crystal & symmetry & experimental value & theory & mean atomic volume [A^3/atom] \\
\hline
KGaTe & Imma & - & HSE06 & 38.2 \\
Ca$_6$YMnB$_6$O$_{18}$ & P-1, triclinic & - & r2SCAN+U & 11.5 \\
ZnBeSi$_2$As$_4$ & I-42m, tetragonal & - & HSE06 & 20.1 \\
silicon diselenide (SiSe$_2$) & Fdd2, orthorhombic & SiSe2 (Ibam): volume = 28.25 Å³/atom (diffraction) & HSE06+D3 & 26.2 \\